Calculated properties

crystal & symmetry & system & method & remark & result & expt. \\
\hline
vanadium trifluoride & R$\bar{3}$c, no. 167 & - & DFT (PBEsol) & doubtful & density of states within about 0.4 eV of the Fermi level 0.653 states/eV per atom; spin polarisation near the Fermi level 100 % & - \\
1T-hafnium(IV) selenide & P$\bar{3}$m1, no. 164 & 2D sheet, 1-layer slab & DFT-LDA & - & calculated smallest direct gap 1.296 eV & bulk HfSe2 (1T, P-3m1): smallest direct gap 2.02 eV (reflectivity) \\
indium monobismuthide & P6$_3$/mmc, no. 194 & - & DFT-LDA & - & density of states within about 0.4 eV of the Fermi level 0.627 states/eV per atom & - \\
cobalt metal & Fd$\bar{3}$m, no. 227 & - & DFT (PBE) & - & density of states within about 0.2 eV of the Fermi level 1.098 states/eV per atom; spin polarisation near the Fermi level -74.52 %; largest spin moment on one atom 1.898 μB & Co (phase not stated): ordered moment 1.71 μB (for Co, spin moment, 3d plus 4s, neutron diffraction) \\
hexagonal MnNiGe & - & - & DFT (PBEsol) & - & density of states within about 0.4 eV of the Fermi level 0.654 states/eV per atom; spin polarisation near the Fermi level -19.69 %; largest spin moment on one atom 3.123 μB & - \\
HfZr4Ti2N7 & Cm & - & rSCAN & - & density of states within about 0.4 eV of the Fermi level 0.358 states/eV per atom & - \\
TaNbCN & Pmm2, no. 25 & - & DFT (PBEsol) & - & density of states within about 0.2 eV of the Fermi level 0.382 states/eV per atom & - \\
InGa$_2$As$_3$ & Cmc2$_1$, no. 36 & (010) surface plane, 7.1 Å thick layer & DFT (r2SCAN) & - & ionization potential 5.17 eV & - \\
Sn$_2$CGe & Cm, no. 8 & Al on the Sn site (next to 1 C), 1 out of 18 & revPBE+D3(BJ) & - & density of states within about 0.4 eV of the Fermi level 0.111 states/eV per atom & - \\
lithium zinc antimonide & Pmmn, no. 59 & Cd on the Li site, (100)-oriented, in-plane biaxial strain of +0.5%, 1 of 8 sites doped & SevenNet-0 (machine-learned potential) & - & substitution energy 1.34 eV & - \\
Li8Se3SO16 & P1 & - & r²SCAN+rVV10 & - & mean electron mass 0.82 electron masses & - \\
RuCuAl$_4$ & I422, no. 97 & (100) surface plane, 12.0 Å thick layer & vdW-DF-C09 & doubtful: it includes the strain energy of another functional's geometry & surface energy 2.01 J/m² & - \\